DFT results

Nb5Si3 (pentaniobium trisilicide) [I4/mcm], external pressure of 4 GPa; r2SCAN; average volume per atom 15.8 Å³ per atom [experiment: Nb5Si3 (I4/mcm) at ambient pressure: volume = 16.03 Å³/atom (diffraction)]
C10H7N3 [P-1], +1.2% (010) biaxial strain; HSE12s; calculated minimum direct energy gap 3.132 eV